{"formula": "SrCo₂As₂", "sg": "I4/mmm", "xc": "PBEsol", "DOS near EF (about ±0.2 eV) [states/eV per atom]": 0.734, "spin polarization around the Fermi energy [%]": 30.61, "max. atomic spin moment ms [μB]": 0.391}
{"formula": "GeAsSbSe₄", "sg": "R3m", "xc": "PBE+D3(BJ)", "remark": "doubtful", "DOS near EF (about ±0.2 eV) [states/eV per atom]": 0.232}
{"formula": "VWSe₄", "sg": "Cmmm", "case": "constrained to the NbWSe₄ lattice", "xc": "PBE", "DOS near EF (about ±0.2 eV) [states/eV per atom]": 0.845, "spin polarization around the Fermi energy [%]": 12.16, "max. atomic spin moment ms [μB]": 0.797}
{"formula": "NiTeSe", "sg": "P3m1", "case": "+2% strain along [0001], no Poisson relaxation", "xc": "WC", "DOS near EF (about ±0.2 eV) [states/eV per atom]": 0.487, "mean Fermi velocity ⟨vF⟩ [10⁵ m/s]": 5.388}
{"formula": "ZrSnTe₄", "case": "sheet, uniaxially strained by +0.8% along a shortest lattice vector", "xc": "LDA", "DOS near EF (about ±0.2 eV) [states/eV per atom]": 0.334, "E(ε) − E(0) [meV atom⁻¹]": 0.311, "σ2D (uniaxial, tensile positive) [N/m]": 0.346}
{"formula": "SnSi3C2Ge2", "sg": "Pmm2", "case": "+3% biaxial strain in the (001) plane", "xc": "SCAN", "DOS near EF (about ±0.2 eV) [states/eV per atom]": 0.222, "E(ε) − E(0) [meV atom⁻¹]": 16.48, "avg. in-plane stress (+ = tension) [GPa]": 5.014}
{"formula": "CoFe", "sg": "Pm-3m", "observed": "ordered moment 2.9 μB (for Fe)", "xc": "revPBE", "DOS near EF (about ±0.2 eV) [states/eV per atom]": 0.662, "spin polarization around the Fermi energy [%]": -54.49, "max. atomic spin moment ms [μB]": 2.831}
{"formula": "CaAl₂", "sg": "Fd3̄m", "case": "constrained to the BaAl₂ lattice", "xc": "WC", "remark": "doubtful", "DOS near EF (about ±0.2 eV) [states/eV per atom]": 0.541}
{"formula": "rock-salt HfC", "sg": "Fm-3m", "case": "-2.4% biaxial strain in the (001) plane, other dimensions held", "xc": "r2SCAN", "DOS near EF (about ±0.2 eV) [states/eV per atom]": 0.130}
{"formula": "NaAlOSe", "sg": "Pmm2", "xc": "PBE+D3(BJ)", "remark": "doubtful", "DOS near EF (about ±0.2 eV) [states/eV per atom]": 0.234}
{"formula": "ordered SnSi₁.₅Ge₀.₅C₂", "sg": "P3m1", "case": "biaxially strained by -2.25% in the (0001) plane, cell otherwise fixed", "xc": "PBEsol", "DOS near EF (about ±0.2 eV) [states/eV per atom]": 0.145}
{"formula": "InVAs₂I₂", "sg": "Cm", "xc": "vdW-DF-cx", "remark": "doubtful", "DOS near EF (about ±0.2 eV) [states/eV per atom]": 0.387, "spin polarization around the Fermi energy [%]": 19.74}
{"formula": "WN", "sg": "P6₃/mmc", "case": "ε_biax = -1.5% in the (0001) plane", "xc": "PBE", "DOS near EF (about ±0.2 eV) [states/eV per atom]": 0.318, "E(ε) − E(0) [meV atom⁻¹]": 12.45, "avg. in-plane stress (+ = tension) [GPa]": -12.50}
{"formula": "ordered Nb₀.₅Ta₀.₅W", "sg": "P2/m", "case": "ε_biax = -2.4% in the (001) plane", "xc": "r2SCAN", "DOS near EF (about ±0.2 eV) [states/eV per atom]": 0.646, "mean Fermi velocity ⟨vF⟩ [10⁵ m/s]": 6.167, "avg. in-plane stress (+ = tension) [GPa]": -7.006}
{"formula": "Co", "sg": "Fm-3m", "observed": "Young's modulus 199.7 GPa (β (fcc), 298 K), C11 225 GPa (298 K); Co (P63/mmc): shear modulus 76.5 GPa", "xc": "PBEsol", "DOS near EF (about ±0.2 eV) [states/eV per atom]": 1.135, "mean Fermi velocity ⟨vF⟩ [10⁵ m/s]": 3.793, "spin polarization around the Fermi energy [%]": -73.37, "Hill-averaged shear modulus GH [GPa]": 119.1, "E_VRH [GPa]": 307.7, "single-crystal elastic constant C11 [GPa]": 341.9}
{"formula": "L10 FeNi", "case": "pressure: 1.5 GPa", "observed": "FeNi (alloy, Fm-3m) at ambient pressure: ordered moment 2.6 μB (for Fe, neutron diffuse scattering)", "xc": "PBEsol", "DOS near EF (about ±0.2 eV) [states/eV per atom]": 0.629, "mean Fermi velocity ⟨vF⟩ [10⁵ m/s]": 4.511, "spin polarization around the Fermi energy [%]": -29.27, "max. atomic spin moment ms [μB]": 2.554}
{"formula": "eta-Cu₂In", "sg": "P6₃/mmc", "case": "pressure: 2.5 GPa", "xc": "r2SCAN", "DOS near EF (about ±0.2 eV) [states/eV per atom]": 0.182}
{"formula": "CuZnH₂", "sg": "P4/mmm", "xc": "LDA", "DOS near EF (about ±0.2 eV) [states/eV per atom]": 0.237, "mean Fermi velocity ⟨vF⟩ [10⁵ m/s]": 9.282}
{"formula": "LaAsP₂", "sg": "C2/m", "case": "ε_biax = -3% in the (010) plane", "xc": "PBE", "DOS near EF (about ±0.2 eV) [states/eV per atom]": 0.371, "E(ε) − E(0) [meV atom⁻¹]": 16.08, "avg. in-plane stress (+ = tension) [GPa]": -4.107}
{"formula": "TiIrSi₂", "sg": "P4/mmm", "xc": "LDA", "DOS near EF (about ±0.2 eV) [states/eV per atom]": 0.532, "mean Fermi velocity ⟨vF⟩ [10⁵ m/s]": 4.120}
{"formula": "NbRu", "sg": "P4/mmm", "xc": "r2SCAN", "DOS near EF (about ±0.2 eV) [states/eV per atom]": 1.094, "mean Fermi velocity ⟨vF⟩ [10⁵ m/s]": 4.911}
{"formula": "DyZn", "sg": "Pm3̄m", "xc": "PBE", "DOS near EF (about ±0.2 eV) [states/eV per atom]": 4.832, "mean Fermi velocity ⟨vF⟩ [10⁵ m/s]": 0.823, "spin polarization around the Fermi energy [%]": -79.67, "max. atomic spin moment ms [μB]": 4.553}
{"formula": "GaVS₄", "sg": "Cmmm", "case": "pressure: 10 GPa", "xc": "PBEsol", "DOS near EF (about ±0.2 eV) [states/eV per atom]": 0.401}
{"formula": "PbSnSe3", "case": "sheet, +2.4% uniaxial strain in its plane, at right angles to a shortest lattice vector", "xc": "LDA (VWN)", "DOS near EF (about ±0.2 eV) [states/eV per atom]": 0.381}